Calculated properties

Y2RhSi [Amm2] | rev-vdW-DF2 | volume 21.6 Å³/atom
NbRh3Ge2 [P4/mmm] | MS-PBEl | volume 14.5 Å³/atom
indium monotelluride (InTe) [R$\bar{3}$m] | rev-vdW-DF2 | volume 36.3 Å³/atom; vs measured: InTe (Fm-3m): volume = 29.22 Å³/atom (diffraction)
AgIrS$_{2}$ [R$\bar{3}$m] | optB88-vdW | volume 20.0 Å³/atom
Ti5V [P-62m] | r2SCAN | volume 16.6 Å³/atom
B$_{6}$NP$_{5}$ [Pmm2] | r2SCAN | volume 10.7 Å³/atom
Ba$_{2}$CaRuO$_{6}$ [I4/m] | PBEsol (remark: not the ground state) | volume 14.2 Å³/atom
LaInCN$_{2}$O$_{2}$ [P3m1] | r2SCAN | volume 14.6 Å³/atom